Crystal  Symmetry  System  lab value  Method  Remark  Highest Γ-point phonon frequency [cm⁻¹]
Ba3Cd3SbAs2H3  R3  -  -  DFT-PBEsol  without LO-TO splitting  1050
InAlBAs3  Pmn2_1  -  -  DFT-PBEsol  without LO-TO splitting  588
Cs4TlCl5  I4  +2.4% uniaxial strain along [100]  -  DFT-PBEsol  without LO-TO splitting  124
CrMn2Ru  Fm-3m  -  -  MACE-MPA-0 (machine-learned potential)  without LO-TO splitting  204
PdCu4Sb  F-43m  under an applied pressure of 12 GPa  -  DFT-PBEsol  without LO-TO splitting  386
YAg2GaS4  I-4  at the lattice parameters of ScAg2GaS4  -  DFT-HSE06  without LO-TO splitting  366
Ga7Al  P-6m2  -  -  PET-MAD-S 1.6 (machine-learned potential)  without LO-TO splitting  192
Ti6NbMoC4  R3m  -  -  DFT-PBEsol  without LO-TO splitting  737
HgMgSe2  Pmc2_1  (001)-plane biaxial strain: +2.4%  -  DFT-HSE06  without LO-TO splitting  266
Ga2AlAsSb2  P3m1  under uniaxial strain of +1.5% in the [0001] direction  -  DFT-HSE06  without LO-TO splitting  330
TiCu2Al  F-43m  -  -  DFT-HSE06  without LO-TO splitting  349
Ag3BiSe4  C2/m  -  -  DFT-PBEsol  without LO-TO splitting  195
MgGa2S3Se  P1  -  -  DFT-PBEsol  without LO-TO splitting  356
CuAu  Pmma  -  -  DFT-r2SCAN  without LO-TO splitting  195
TaTi2AlB8  P6/mmm  -  -  PET-OMAD-S (machine-learned potential)  without LO-TO splitting  914
CuAl2-type AgIn2  -  (001)-plane biaxial strain: -3%  -  PET-MAD-S 1.6 (machine-learned potential)  without LO-TO splitting  156
Ti6RhTe2  P-62m  -  -  DFT-PBEsol  without LO-TO splitting  305
WZr3Si3Ge  Pm  -  -  PET-OMat-S (machine-learned potential)  without LO-TO splitting  397
Ba2Ir2CoRhB4  C222  -  -  PET-OMat-S (machine-learned potential)  without LO-TO splitting  714
AgGaSeTe  Cc  under an applied pressure of 3 GPa  -  DFT-r2SCAN  without LO-TO splitting  249
VCuN  P4/nmm  at 12 GPa  -  DFT-r2SCAN  without LO-TO splitting  618
V3B4  Immm  under uniaxial strain of +2% in the [100] direction  -  DFT-HSE06  without LO-TO splitting  929
PbGaAlSe4  P4/nbm  -  -  MACE-MPA-0 (machine-learned potential)  without LO-TO splitting  355
1T-platinum disulfide  P-3m1  -  PtS2 (P-3m1): highest zone-centre phonon = 343 cm⁻¹ (film, Raman)  rVV10  without LO-TO splitting  319
Hf3Sn  Pm-3m  -  -  DFT-r2SCAN  without LO-TO splitting  158
InAl3BiAs3  Pm  -  -  DFT-PBEsol  without LO-TO splitting  350
Sc2HfO2  Immm  on the lattice of Sc2HfN2  -  MACE-MPA-0 (machine-learned potential)  without LO-TO splitting  393
Ti6O  P-31m  under uniaxial strain of +2% in the [11-20] direction  -  DFT-r2SCAN  without LO-TO splitting  504
Ba2SrNAs  P4/mmm  -  -  DFT-r2SCAN  without LO-TO splitting  159
Sr2GeI6  R-3m  -  -  r2SCAN+D3(BJ)  without LO-TO splitting  171
CaGaH5  P2_1  -  -  DFT-PBEsol  without LO-TO splitting  1902
In2AsN  P4/mmm  under an applied pressure of 2 GPa  -  DFT-PBEsol  without LO-TO splitting  265